Q: What does r²SCAN+D3(BJ)-ATM give for 1T-HfS₂ (remark: without LO-TO splitting)?
A: The maximum zone-center phonon frequency (no LO-TO splitting) is 334 cm⁻¹.
Measurements on it find a highest zone-centre phonon of 337.4 cm⁻¹ (1T, single crystal, 300 K, Raman scattering).

Q: What does MACE-MPA-0 (machine-learned potential) give for TiTa₂NbCo₈ (R3m, no. 160) (remark: without LO-TO splitting)?
A: The maximum zone-center phonon frequency (no LO-TO splitting) is 344 cm⁻¹.